Computed values

CaLaMg<sub>2</sub> in Fm-3m | DFT-PBEsol | density 3.14 g/cm³ | states at Fermi level 1.10 per eV per atom
β-silver(I) telluride in P2<sub>1</sub>/c | r2SCAN+rVV10 | volume 22 Å³ per atom [expt.: volume = 22.58 Å³/atom (295 K, diffraction)]
K<sub>2</sub>BeGeSe<sub>4</sub> in I-42m | DD-RSH-CAM with spin-orbit coupling | computed excess of the least direct gap over the band gap by DD-RSH-CAM 0.36 eV
BiSbF<sub>6</sub> in Pm | DFT-r2SCAN | volume 15 Å³ per atom
NeAs2 in P63/mmc | r2SCAN+D4 (remark: or more) | hole mass in the heaviest direction 50 mₑ
LiPbSb in P4/nmm | DFT-r2SCAN | formation energy -0.4 eV per atom
ThGeSe in I4/mmm | r2SCAN+rVV10 | volume 24 Å³ per atom
MoPoTe<sub>2</sub> in Pmm2 | r2SCAN+rVV10 | density 7.90 g/cm³ | energy above competing phases 94 meV/atom | cohesive energy 3.51 eV/atom | states at Fermi level 0.32 per eV per atom
Rb<sub>2</sub>ZrTe<sub>3</sub> in Cmc2<sub>1</sub> | r2SCAN+rVV10 | formation energy -1.2 eV per atom
Ca2B2O5 in P21/c | DFT-r2SCAN | holes' distance to the next band at their edge 0.07 eV | electrons' least distance to the next band, among the states near their edge 0.41 eV | holes' least distance to the next band, among the states near their edge 0.00 eV | distance from the electrons' edge to the other spin's 0.00 eV | distance from the holes' edge to the other spin's 0.00 eV
YbZnGe in P6<sub>3</sub>mc | DFT-r2SCAN | net magnetic moment 0.0 μB per atom
Rb<sub>2</sub>ZrAs<sub>2</sub> in P-3m1 | r2SCAN+rVV10 | computed band gap 0.0 eV